| formula | symmetry | case | experiment | functional | remark | result |
|---|---|---|---|---|---|---|
| trigonal TaNbN | P3m1 | - | - | MACE-MPA-0 (machine-learned potential) | - | elastic modulus C44 33.88 GPa; Hill-averaged Poisson ratio 0.396; polycrystalline longitudinal elastic wave velocity vl 5.409 km s⁻¹; transverse wave speed cT in a polycrystalline solid 2.247 km s⁻¹; θD from the mean sound velocity 318.8 K |
| spinel ZnCr2S4 | - | - | saturation moment per atom 0.8571 μB (single crystal, in a saturating field, 1.5 K, pulsed-field magnetisation) | PBEsol | - | total magnetic moment per atom 0.9 μ_B/atom |
| monoclinic PbCd4S5 | C2/m | (010)-oriented surface, 5.8 Å thick film | - | PBE0@PBE | doubtful | conduction band minimum below the vacuum level 4.3 eV |
| trigonal CV2 | P-3m1 | neutral O interstitial, 27 atoms per supercell | - | PBEsol | - | average DOS within approximately ±0.4 eV of the Fermi level 0.539 states/eV per atom |
| B2 AgSc | Pm-3m | (110)-oriented surface, 9.6 Å thick film | - | PBEsol | - | surface energy 1.3 J/m^2 |
| monoclinic Co2GeSi | P2_1 | neutral N interstitial, 32 atoms per supercell | - | r2SCAN | - | computed E_gap (HOMO-LUMO) 0.000 eV |
| trigonal GaAl2Sb3 | P3m1 | - | - | PBE | - | average volume per atom 30 Å³/atom |
| orthorhombic AlIn2GaTe4 | I222 | - | - | PET-MAD-S 1.6 (machine-learned potential) | doubtful: the cell and its end members may not have kept one structure | energy relative to the composition-weighted average of In3GaTe4 and Al3GaTe4 in their I-42m forms 65.76 meV per atom |